{"compound": "GaAlAsSb", "space_group": "R3m", "system": "+1.6% biaxial strain parallel to (0001)", "method": "PBEsol", "unit-cell edge length a [Å]": 4.256, "length of lattice vector c [Å]": 20.35, "density ρ [g/cm3]": 4.579, "mean nearest-neighbour (NN) spacing [Å]": 2.530, "shortest Ga nearest-neighbour distance [Å]": 2.563, "maximum first-shell Ga–neighbour separation r_max [Å]": 2.648}
{"compound": "ordered Sn0.5Si0.5C", "space_group": "P-4m2", "system": "+2.4% biaxial strain parallel to (001)", "method": "PBE", "unit-cell edge length a [Å]": 3.407, "length of lattice vector c [Å]": 4.669, "density ρ [g/cm3]": 5.235, "mean nearest-neighbour (NN) spacing [Å]": 2.017, "shortest Si nearest-neighbour distance [Å]": 1.964, "maximum first-shell Si–neighbour separation r_max [Å]": 1.964}
{"compound": "MoReS2Se2", "space_group": "P3m1", "method": "PBE+D3(BJ)", "unit-cell edge length a [Å]": 3.183, "length of lattice vector c [Å]": 12.36, "density ρ [g/cm3]": 7.721, "mean nearest-neighbour (NN) spacing [Å]": 2.437}
{"compound": "Sn2GeTe3", "space_group": "P-3m1", "system": "-1% uniaxial strain along [0001]", "method": "PBE", "unit-cell edge length a [Å]": 4.437, "length of lattice vector c [Å]": 10.81, "density ρ [g/cm3]": 6.243, "mean nearest-neighbour (NN) spacing [Å]": 3.108, "shortest Te nearest-neighbour distance [Å]": 3.037, "maximum first-shell Te–neighbour separation r_max [Å]": 3.183}
{"compound": "NbMoTe4", "space_group": "P-6m2", "system": "+1.2% biaxial strain in the (0001) plane", "method": "rev-vdW-DF2", "unit-cell edge length a [Å]": 3.647, "length of lattice vector c [Å]": 13.70, "density ρ [g/cm3]": 7.357, "mean nearest-neighbour (NN) spacing [Å]": 2.775, "shortest Nb nearest-neighbour distance [Å]": 2.799, "maximum first-shell Nb–neighbour separation r_max [Å]": 2.799}
{"compound": "yttrium lutetium oxide (YLuO3)", "space_group": "P3m1", "system": "-2% biaxial strain parallel to (11-20)", "method": "PBE", "unit-cell edge length a [Å]": 3.582, "length of lattice vector c [Å]": 5.717, "density ρ [g/cm3]": 7.996, "mean nearest-neighbour (NN) spacing [Å]": 2.231, "shortest O nearest-neighbour distance [Å]": 2.151, "maximum first-shell O–neighbour separation r_max [Å]": 2.581}
{"compound": "Ge5SiN8", "space_group": "Pm", "system": "-2% biaxial strain in the (100) plane", "method": "PBEsol", "unit-cell edge length a [Å]": 8.035, "lattice constant b [Å]": 2.993, "length of lattice vector c [Å]": 7.828, "density ρ [g/cm3]": 5.074, "mean nearest-neighbour (NN) spacing [Å]": 1.792, "shortest N nearest-neighbour distance [Å]": 1.730}
{"compound": "yttrium indium aluminum nitride (Y2In2AlN5)", "space_group": "R-3m", "system": "+1% biaxial strain parallel to (0001)", "method": "PBEsol", "unit-cell edge length a [Å]": 3.335, "length of lattice vector c [Å]": 39.18, "density ρ [g/cm3]": 6.660, "mean nearest-neighbour (NN) spacing [Å]": 2.309, "shortest N nearest-neighbour distance [Å]": 2.220, "maximum first-shell N–neighbour separation r_max [Å]": 2.377}
{"compound": "Cs3Cl2Br", "space_group": "P-3m1", "method": "PBE", "unit-cell edge length a [Å]": 6.026, "length of lattice vector c [Å]": 7.446, "density ρ [g/cm3]": 3.897, "mean nearest-neighbour (NN) spacing [Å]": 3.655}
{"compound": "gold gallium selenide (AuGaSe2)", "space_group": "P3m1", "method": "PBEsol", "unit-cell edge length a [Å]": 4.194, "length of lattice vector c [Å]": 6.654, "density ρ [g/cm3]": 6.958, "mean nearest-neighbour (NN) spacing [Å]": 2.480}
{"compound": "chromium tribromide", "space_group": "R-3", "system": "uniaxially strained by -1.5% along [1-100]", "method": "rev-vdW-DF2", "unit-cell edge length a [Å]": 6.257, "length of lattice vector c [Å]": 18.27, "density ρ [g/cm3]": 4.649, "mean nearest-neighbour (NN) spacing [Å]": 2.497, "shortest Br nearest-neighbour distance [Å]": 2.496, "maximum first-shell Br–neighbour separation r_max [Å]": 2.507, "experiment": "unstrained CrBr3 (hexagonal, R-3): density = 4.68 g/cm³ (298 K); unstrained CrBr3 (rhombohedral BiI3 type, R-3): a = 6.302, c = 18.332 Å (300 K, hexagonal setting, powder diffraction)"}
{"compound": "Bi2Sb2As3Br3", "space_group": "Cm", "system": "-3.6% uniaxial strain along [010]", "method": "PBE+D3(BJ)", "unit-cell edge length a [Å]": 15.47, "lattice constant b [Å]": 3.907, "length of lattice vector c [Å]": 9.263, "density ρ [g/cm3]": 6.680, "mean nearest-neighbour (NN) spacing [Å]": 2.746, "shortest Bi nearest-neighbour distance [Å]": 2.770}
{"compound": "Fe3CoNi2", "space_group": "C2/m", "system": "+3% biaxial strain in the (001) plane", "method": "PBE", "unit-cell edge length a [Å]": 8.101, "lattice constant b [Å]": 3.710, "length of lattice vector c [Å]": 9.889, "density ρ [g/cm3]": 8.226, "mean nearest-neighbour (NN) spacing [Å]": 2.465, "shortest Ni nearest-neighbour distance [Å]": 2.469}
{"compound": "In2GaPAs2", "space_group": "Cm", "system": "-1% biaxial strain parallel to (001)", "method": "PBEsol", "unit-cell edge length a [Å]": 13.60, "lattice constant b [Å]": 4.109, "length of lattice vector c [Å]": 5.924, "density ρ [g/cm3]": 5.317, "mean nearest-neighbour (NN) spacing [Å]": 2.447, "shortest Ga nearest-neighbour distance [Å]": 2.344}
{"compound": "ordered Mg0.5Zn0.5O", "space_group": "Cmmm", "method": "r2SCAN", "unit-cell edge length a [Å]": 7.766, "lattice constant b [Å]": 7.780, "length of lattice vector c [Å]": 3.269, "density ρ [g/cm3]": 4.092, "mean nearest-neighbour (NN) spacing [Å]": 1.946}
{"compound": "chromium thiophosphate", "space_group": "C2/m", "system": "in the ferromagnetic phase", "method": "rev-vdW-DF2", "unit-cell edge length a [Å]": 10.89, "lattice constant b [Å]": 7.221, "length of lattice vector c [Å]": 6.071, "density ρ [g/cm3]": 2.941, "mean nearest-neighbour (NN) spacing [Å]": 2.116, "interaxial angle β in the conventional cell [deg]": 92.17, "experiment": "CrPS4 (C2): density = 2.88 g/cm³ (directly measured density); CrPS4 (C2/m): a = 10.857, b = 7.248, c = 6.142 Å (powder X-ray diffraction, on the paper's own axes)"}
{"compound": "Sr4Co2In2O9", "space_group": "Fmmm", "method": "PBE+U", "unit-cell edge length a [Å]": 8.248, "lattice constant b [Å]": 8.462, "length of lattice vector c [Å]": 15.61}
{"compound": "Zn2Cd2SeTe3", "space_group": "R3m", "system": "-2.4% biaxial strain parallel to (0001)", "method": "PBE", "unit-cell edge length a [Å]": 4.344, "length of lattice vector c [Å]": 44.42, "density ρ [g/cm3]": 5.608, "mean nearest-neighbour (NN) spacing [Å]": 2.635, "shortest Cd nearest-neighbour distance [Å]": 2.677, "maximum first-shell Cd–neighbour separation r_max [Å]": 2.858}
{"compound": "anatase titanium dioxide", "system": "uniaxially strained by -1% along [001]", "method": "LDA", "unit-cell edge length a [Å]": 3.758, "length of lattice vector c [Å]": 9.372, "density ρ [g/cm3]": 4.009, "mean nearest-neighbour (NN) spacing [Å]": 1.917, "shortest Ti nearest-neighbour distance [Å]": 1.917, "maximum first-shell Ti–neighbour separation r_max [Å]": 1.963, "experiment": "unstrained TiO2 (anatase, I41/amd): a = 3.78, c = 9.52 Å, density = 3.9 g/cm³ (specific gravity)"}
{"compound": "gallium tantalum selenide (GaTaSe4)", "space_group": "P2/m", "system": "uniaxially strained by +1.5% along [001]", "method": "PBE+D3(BJ)", "unit-cell edge length a [Å]": 5.838, "lattice constant b [Å]": 3.515, "length of lattice vector c [Å]": 6.604, "density ρ [g/cm3]": 6.943, "mean nearest-neighbour (NN) spacing [Å]": 2.559, "shortest Ta nearest-neighbour distance [Å]": 2.577}
{"compound": "hafnium vanadium titanium oxide (HfVTi2O8)", "space_group": "Cmmm", "method": "PBEsol", "unit-cell edge length a [Å]": 6.537, "lattice constant b [Å]": 6.558, "length of lattice vector c [Å]": 5.973, "density ρ [g/cm3]": 5.877, "mean nearest-neighbour (NN) spacing [Å]": 1.942, "shortest O nearest-neighbour distance [Å]": 1.900}
{"compound": "iridium cobalt nickel silicide (IrCoNi2Si4)", "space_group": "Pm", "system": "-1.2% biaxial strain parallel to (001)", "method": "PBEsol", "unit-cell edge length a [Å]": 5.184, "lattice constant b [Å]": 3.205, "length of lattice vector c [Å]": 5.884, "density ρ [g/cm3]": 8.168, "mean nearest-neighbour (NN) spacing [Å]": 2.285, "shortest Si nearest-neighbour distance [Å]": 2.239}
{"compound": "rubidium potassium sulfide (RbKS3)", "space_group": "Cmc21", "system": "uniaxially strained by -1.5% along [001]", "method": "PBEsol", "unit-cell edge length a [Å]": 7.382, "lattice constant b [Å]": 10.05, "length of lattice vector c [Å]": 7.364, "density ρ [g/cm3]": 2.683, "mean nearest-neighbour (NN) spacing [Å]": 2.530, "shortest K nearest-neighbour distance [Å]": 3.115}
{"compound": "Pd2Ni2GeSi3", "space_group": "Pm", "method": "PBEsol", "unit-cell edge length a [Å]": 5.401, "lattice constant b [Å]": 3.420, "length of lattice vector c [Å]": 5.883, "density ρ [g/cm3]": 7.442, "mean nearest-neighbour (NN) spacing [Å]": 2.349, "interaxial angle β in the conventional cell [deg]": 90.03}